Compound & Symmetry & System & expt. & Theory & Remark & Result \\
\hline
tetragonal ordered SrHf$_{0.5}$Zr$_{0.5}$O$_{3}$ & P4/mmm & - & - & PET-MAD-S 1.6 (machine-learned potential) & - & elastic constant C$_{44}$ 79.47 GPa; frequency of the highest optical mode at Γ in the computed cell 841.8 cm-1 \\
hexagonal FeSe & - & - & - & DFT (PBE) & - & magnetization M 1.15 μ_B/atom \\
monoclinic Sn$_{3}$S$_{2}$Se$_{4}$ & C2/m & 2D sheet, layer number N = 1 & - & DFT (r2SCAN) & - & harmonic average of the effective mass of holes over crystal directions 0.405 m_e \\
Ga5AlAs6 & P3m1 & neutral Al interstitial, 36-atom cell & - & DFT (PBEsol) & - & largest displacement of a host atom 2.538 Å \\
orthorhombic SnNi$_{3}$ & Pmmn & (100) slab, 4.3 Å thick film & bulk SnNi3 (P63/mmc): band gap = 0 eV (a metal, no gap) & DFT (PBE) & - & calculated bandgap energy 0.00 eV \\
orthorhombic Sn$_{2}$CuAu & Imm2 & - & - & DFT (PBEsol) & - & atomic volume 20.5 Å³/atom \\
trigonal Hf$_{3}$Se$_{5}$S & P31m & - & - & rev-vdW-DF2 & - & atomic volume 24.4 Å³/atom \\
WVS2Se2 & P3m1 & P substituting for S (next to 3 W), 1 in 8 & - & r2SCAN+D3(BJ) & - & cell parameter a 3.256 Å; unit-cell edge length c 12.35 Å; average distance from the impurity site to the 3 nearest atoms 2.402 Å; change in cell volume per atom -0.516 % \\
rhombohedral ordered Mg$_{0.5}$Zn$_{0.5}$GeO$_{3}$ & R3 & Au on the Zn site ($\mathrm{Au_{Zn}}$), 1 out of 4 & - & PBE+D3(BJ) & - & cell spin magnetic moment 1 Bohr magnetons; largest single-site spin moment (m$_{max}$) 0.488 Bohr magnetons \\
monoclinic MnCdSe$_{2}$ & Cm & - & - & DFT (r2SCAN) & - & cell parameter a 7.313 Å; unit cell dimension b 4.256 Å; unit-cell edge length c 7.342 Å \\
orthorhombic ZnTaB$_{4}$ & Pmmm & Ge on the Zn site ($\mathrm{Ge_{Zn}}$), 1 out of 4 & - & DFT (PBE) & - & cell parameter a 3.070 Å; unit cell dimension b 3.383 Å; unit-cell edge length c 5.390 Å; average distance from the impurity site to the 12 nearest atoms 2.474 Å; change in cell volume per atom 2.015 % \\
cubic YF$_{3}$ & Pm$\bar{3}$m & - & - & DFT (r2SCAN) & - & electron effective mass m* 0.66 m_e \\
W4Ge3Si5 & Cm & Mo substituting for W (site 2 of 4), 1 in 12 & - & PET-OMAD-S (machine-learned potential) & - & energy of substitution -0.60 eV \\
hexagonal ordered TaW$_{0.5}$Mo$_{0.5}$N$_{2}$ & P$\bar{6}$m2 & Pb on the W site ($\mathrm{Pb_{W}}$), 1 out of 4 & - & DFT (r2SCAN) & - & mean density of states in a window of roughly ±0.4 eV centred on E$_{F}$ 0.378 states/eV per atom \\
Ta2NbGe3Si3 & C2 & (001) surface, 20.1 Å film & - & DFT (LDA) & - & mean density of states in a window of roughly ±0.2 eV centred on E$_{F}$ 0.587 states/eV per atom \\
tetragonal Ti$_{2}$CN & I4$_{1}$/amd & As on the N site ($\mathrm{As_{N}}$), 1 out of 8 & - & DFT (r2SCAN) & - & mean density of states in a window of roughly ±0.4 eV centred on E$_{F}$ 0.303 states/eV per atom \\
orthorhombic GeS & - & 2D sheet, layer number N = 1 & GeS (Pnma): electron affinity = 4.11 eV (photoemission ionisation energy minus band gap) & HSE06@PBE & - & E$_{vac}$ − E$_{CBM}$ 3.02 eV \\
metacinnabar (HgS) & - & - & HgS (F-43m): optical gap = 0.54 eV (film, absorption edge from transmission and reflection) & hybrid DFT (HSE06) & - & calculated bandgap energy 0.46 eV \\
hexagonal Ba$_{2}$H$_{3}$NO$_{6}$ & P$\bar{6}$2m & - & - & DFT (PBE) & - & calculated bandgap energy 2.83 eV \\
alpha-WP$_{2}$ & - & (100) slab, 7.4 Å thick film & - & DFT (PBEsol) & - & surface energy per unit area 1.81 J m-2 \\
hexagonal Na$_{6}$SbBi & P$\bar{6}$m2 & (11$\bar{2}$0) slab, 13.4 Å thick film & - & PET-MAD-S 1.6+D3(BJ) (machine-learned potential) & - & surface energy per unit area 0.53 J m-2 \\
monoclinic LiAsSe$_{2}$ & C2/m & (110) slab, 10.8 Å thick film & bulk LiAsSe2 (Cc): optical gap = 1.06 eV (at an unstated temperature) & DFT (LDA) & - & calculated bandgap energy 0.47 eV \\
SnSiO4 & P-421m & (100) surface, 8.9 Å film & - & HSE06@PBE & - & calculated bandgap energy 3.67 eV \\
bcc Fe & Im$\bar{3}$m & (111) slab, 4.9 Å thick film & - & DFT (PBEsol) & - & mean NN distance 2.368 Å; film thickness (nucleus to nucleus) 3.795 Å; shortest interatomic distance 2.331 Å \\
AlBAs2 & R3m & C substituting for As (next to 1 B), 1 in 14 & - & SCAN & - & calculated widest DOS gap near the Fermi level E$_{F}$ 0.766 eV; calculated energy separation between the highest filled and lowest empty states 0.000 eV \\
monoclinic ordered Sn$_{0.5}$Ge$_{0.5}$Se$_{2}$ & P2/m & - & - & optB86b-vdW & doubtful: it includes the strain energy of another functional's geometry & formation energy per atom -0.22 eV per atom \\
tetragonal Hf$_{2}$Ge & I4/mcm & neutral Ge vacancy ($\mathrm{V_{Ge}}$), biaxial ε$_{∥}$ = -2% on (001), 24 atoms/cell & - & DFT (LDA) & - & mean density of states in a window of roughly ±0.4 eV centred on E$_{F}$ 0.580 states/eV per atom \\
orthorhombic In$_{2}$PBr & Pmn2$_{1}$ & 2D sheet, 2-layer slab & - & HSE06@PBE & doubtful: the k-points may have missed a band edge, or a crossing of bands & calculated bandgap energy 0.73 eV \\
rock-salt HfC & - & - & - & DFT (PBE) & - & mean density of states in a window of roughly ±0.4 eV centred on E$_{F}$ 0.147 states/eV per atom; ħω_p (directional average) 3.550 eV; orientationally averaged ρλ figure of merit 27.34 10⁻¹⁶ Ω m² \\
HfZr3V2Re6 & P3m1 & - & - & TPSS & - & mean density of states in a window of roughly ±0.4 eV centred on E$_{F}$ 0.797 states/eV per atom \\
monoclinic HfO$_{2}$ & - & (010) slab, 7.7 Å thick film & HfO2 (phase not stated): electron affinity = 2.5 eV & DFT (PBEsol) & - & E$_{vac}$ − E$_{CBM}$ 1.81 eV \\
hexagonal PbFCl & P6$_{3}$/mmc & (11$\bar{2}$0) slab, 4.3 Å thick film & - & DFT (LDA) & doubtful: it includes the strain energy of another functional's geometry & surface energy per unit area 0.43 J m-2 \\